Compound & Space group & System & Functional & Remark & Result & experiment \\
\hline
Nb$_3$Ti$_2$HfN$_6$ & #12 & - & PW91 & doubtful: it includes the strain energy of another functional's geometry & formation energy -1.41 eV per atom & - \\
CdZn & Pm-3m & - & DFT-PBE & - & density of states within about 0.4 eV of the Fermi level 0.343 states/eV per atom & - \\
GaNi$_2$Sb & #31 & (100)-oriented surface, 3.6 Å thick & DFT (LDA) & - & work function 4.58 eV & - \\
SnSi$_2$ & #141 & (100)-oriented surface, 6.1 Å film with H-terminated surfaces & DFT-PBEsol & - & ionization energy 4.48 eV & - \\
Ti4CN & I-4m2 & (100) surface, 8.3 Å film & DFT-PBEsol & - & surface energy 2.04 J/m² & - \\
L12 Cu$_3$Fe & - & - & DFT-PBEsol & not the ground state & shear modulus (Hill average) 36.57 GPa; Young's modulus (Hill average) 102.1 GPa; highest zone-centre vibration of the computed cell 254.0 cm⁻¹; largest spin moment on one atom 2.552 μB; Drude plasma energy (mean over directions) 5.173 eV; resistivity times mean free path, ρλ (mean over directions) 8.187 10⁻¹⁶ Ω m² & - \\
Rh$_4$CuZnO$_8$ & #216 & - & DFT-PBEsol & - & volume 10.9 Å³ per atom & - \\
W$_2$TiHfO$_8$ & #1 & - & DFT (LDA) & - & density of states within about 0.4 eV of the Fermi level 0.456 states/eV per atom & - \\
InGa3Se4 & P3m1 & neutral In interstitial, 32-atom cell, from the pure elements & MACE-MPA-0+D3(BJ) (machine-learned potential) & - & formation energy 0.88 eV & - \\
ordered Mg$_{0.75}$Zn$_{0.25}$S & #123 & (110)-oriented surface, 12.7 Å thick & RPBE & doubtful: it includes the strain energy of another functional's geometry & surface energy 0.26 J/m² & - \\
NiAs-type platinum monobismuthide & - & (11$\bar{2}$0)-oriented surface, 6.5 Å thick & PET-OMat-S (machine-learned potential) & - & surface energy 0.52 J/m² & - \\
Ru$_{15}$CoGe$_8$Si$_8$ & #1 & - & DFT (LDA) & - & calculated gap between filled and empty levels 0.000 eV & - \\
Zn$_2$BeS$_2$Te & #44 & (010)-oriented surface, 3.9 Å thick & DFT (r2SCAN) & - & electron affinity 2.49 eV & - \\
Hg2SiO4 & Fddd & sheet, 1 layer & PBE+D3(BJ) & - & formation energy -1.17 eV per atom & - \\
Ga$_3$SbAs$_2$ & #156 & (11$\bar{2}$0)-oriented surface, 6.3 Å thick & DFT-PBE & - & ionization energy 4.87 eV & - \\
Sn$_2$Ni$_3$Sb$_2$ & #12 & (001)-oriented surface, 10.2 Å thick & PET-OMat-S (machine-learned potential) & - & surface energy 0.68 J/m² & - \\
Sn$_4$Pt & #68 & (001)-oriented surface, 9.6 Å thick & DFT (r2SCAN) & - & work function 4.51 eV & Sn4Pt (orthorhombic Sn4Pt, Ccce): work function = 4.7 eV (film, (010) face, photoemission secondary electron cut-off) \\
AlScInLuO$_6$ & #146 & neutral Al on the Sc site, periodic cell with 40 atoms & DFT (r2SCAN) & - & calculated widest gap near the Fermi level 3.991 eV; calculated gap between filled and empty levels 3.991 eV & - \\
Mn2SeTe & Cm & neutral Te vacancy, 32-atom cell, from the pure elements & r2SCAN+rVV10 & doubtful: it includes the strain energy of another functional's geometry & formation energy 3.17 eV & - \\
ordered In$_{0.5}$Ga$_{0.5}$Te & #166 & Hg substitutional on Ga, 1 in every 7 substituted & DFT-PBEsol & - & substitution energy 0.13 eV & - \\
MoWSeSTe$_2$ & - & sheet & DFT (r2SCAN) & - & electron effective mass 0.52 electron masses & - \\
yttrium orthoaluminate & #167 & (11$\bar{2}$0)-oriented surface, 10.6 Å thick & WC & - & calculated smallest direct gap 4.011 eV & - \\
Hf4ZrCN4 & Imm2 & - & PET-MAD-S 1.6 (machine-learned potential) & - & bulk modulus 217 GPa & - \\
MgAgSb & F-43m & (110) surface, 11.4 Å film & DFT (r2SCAN) & - & work function 4.17 eV & - \\
Al$_3$Zn$_2$Ni$_5$ & #123 & Fe substitutional on Ni (next to 8 Zn), x_Fe = 20% & DFT-PBE & - & lattice constant a 2.844 Å; lattice constant c 15.15 Å; mean distance from the doped site to its 8 nearest neighbours 2.589 Å; change in volume per atom 1.179 % & - \\
cesium oxide & #166 & (11$\bar{2}$0)-oriented surface, 10.7 Å thick & DFT-PBE & - & electron affinity 1.57 eV & Cs2O (R-3m): electron affinity = 0.6 eV \\
PtTiSi & #216 & (110)-oriented surface, 8.3 Å thick & rev-vdW-DF2 & doubtful: the gap is so narrow that the bands may be crossed or inverted & calculated band gap 0.11 eV & - \\
NbTaCr$_2$O$_8$ & #44 & - & DFT (r2SCAN) & - & magnetic moment 0.50 μB per atom & - \\
GaIn$_2$P$_3$ & #44 & (100)-oriented surface, 4.0 Å thick & PW91 & - & calculated band gap 1.82 eV & - \\
ordered Ga$_{0.75}$Al$_{0.25}$P & #38 & - & DFT-PBEsol & - & volume 20.2 Å³ per atom & - \\
SnPbSSe & #160 & - & r2SCAN+rVV10 & - & volume 26.6 Å³ per atom & - \\
HfGa2-type Al$_2$Ti & - & (001)-oriented surface, 6.0 Å thick & DFT-PBEsol & - & density of states at the Fermi level 0.341 states/eV per atom & - \\